Computed values

HISS run on ordered NiSn1.25Ge0.75 (P-43m), +0.8% uniaxial strain along [001] finished: volume = 17.9 Å³ per atom
DFT-PBEsol run on Ba2PdPtGe6 (Amm2) finished: volume = 21.1 Å³ per atom
r²SCAN+D3(BJ) run on AgO2F6 (P-1), at 1 GPa finished: volume = 12.3 Å³ per atom
SevenNet-0+D3(BJ) (machine-learned potential) run on zircon-type VLuO4 (I4_1/amd), +0.8% biaxial strain in the (001) plane finished: volume = 13.0 Å³ per atom [measured: unstrained VLuO4 (I41/amd): volume = 12.80 Å³/atom (298 K, diffraction)]
DFT (LDA) run on La-Ir-Zn compound LaIrZn (P-6m2), +1.6% uniaxial strain along [1-100] finished: volume = 20.8 Å³ per atom
r²SCAN+D3(BJ) run on NbMoS4 (niobium molybdenum sulfide) (Pm) finished: volume = 18.5 Å³ per atom
DFT-PBEsol run on TiNbGaC (titanium niobium gallium carbide) (P6_3mc) finished: volume = 13.7 Å³ per atom
MACE-MPA-0 (machine-learned potential) run on Ta-Cu compound Ta3Cu2 (I4/mmm), at 4 GPa finished: volume = 15.6 Å³ per atom
mBEEF run on rutile TaO2 (P42/mnm) finished: volume = 11.6 Å³ per atom [measured: TaO2 (I41/a): volume = 11.31 Å³/atom (diffraction)]
PET-OMat-S (machine-learned potential) run on LaSe2 (lanthanum selenide) (P2_1/c) finished: volume = 26.3 Å³ per atom
MS-B86bl run on Mg-Sc-Pd compound Mg2ScPd2 (C2/m), -0.8% uniaxial strain along [001] finished: volume = 17.9 Å³ per atom
WC run on NaCdP (sodium cadmium phosphide) (P-6m2) finished: volume = 24.0 Å³ per atom
PET-OMat-S (machine-learned potential) run on Zn6Hg2S5Se3 (P3m1) finished: volume = 23.0 Å³ per atom
DFT (r2SCAN) run on Sr3ZnCuO5 (strontium zinc copper oxide) (Imm2) finished: volume = 14.2 Å³ per atom
DFT-PBEsol run on Sc-Li compound Sc2Li (P2_1/m) finished: volume = 21.7 Å³ per atom
DFT (r2SCAN) run on YBi3O4Se2 (Amm2), +0.5% biaxial strain in the (001) plane finished: volume = 18.5 Å³ per atom
hybrid DFT (HSE06) run on BePb3S4 (beryllium lead sulfide) (C2/m) finished: volume = 26.4 Å³ per atom
DFT-PBEsol run on AuSiAs (R3m) finished: volume = 22.2 Å³ per atom
DFT-PBEsol run on CoCaGeSi2 (I4mm) finished: volume = 16.1 Å³ per atom
DFT (r2SCAN) run on CsRbO2Cl (Cm) finished: volume = 29.4 Å³ per atom
DFT-PBEsol run on ordered Ga0.8In0.2 (C2/m) finished: volume = 20.6 Å³ per atom
DFT-PBEsol run on Ti-Nb-Mo compound TiNb2Mo3 (Cmm2), +1.2% biaxial strain in the (100) plane finished: volume = 16.3 Å³ per atom
PET-OMat-S+D3(BJ) (machine-learned potential) run on coesite (SiO2) (C2/c), -0.5% biaxial strain in the (010) plane finished: volume = 11.5 Å³ per atom [measured: unstrained SiO2 (C2/c): volume = 11.38 Å³/atom (diffraction)]
PET-MAD-S 1.6 (machine-learned potential) run on Mg2CuInS4 (magnesium copper indium sulfide) (I-42m) finished: volume = 22.0 Å³ per atom
DFT (r2SCAN) run on ordered ZnS0.5Se0.5 (P3m1) finished: volume = 21.1 Å³ per atom
DFT (r2SCAN) run on CsRb2InI6 (R3) finished: volume = 52.5 Å³ per atom
PET-OMAD-S (machine-learned potential) run on CuBiSeO (P4/nmm), at 6 GPa finished: volume = 15.8 Å³ per atom
r²SCAN+D3(BJ)-ATM run on LiVO3 (lithium vanadium oxide) (Cm) finished: volume = 15.0 Å³ per atom
DFT (r2SCAN) run on Ag-Ga compound AgGa (P-6m2) finished: volume = 17.0 Å³ per atom [measured: AgGa (Pm-3m): volume = 15.94 Å³/atom (diffraction)]
vdW-DF3-opt1 run on K2NaGaI4 (potassium sodium gallium iodide) (P2/m) finished: volume = 37.7 Å³ per atom
DFT (r2SCAN) run on ZrV3C4 (zirconium vanadium carbide) (Pm-3m) finished: volume = 10.0 Å³ per atom
DFT (r2SCAN) run on Mn-Co-Sn compound MnCo2Sn (Fm-3m), -3% biaxial strain in the (001) plane finished: volume = 12.8 Å³ per atom [measured: unstrained MnCo2Sn (Fm-3m): volume = 13.57 Å³/atom (diffraction)]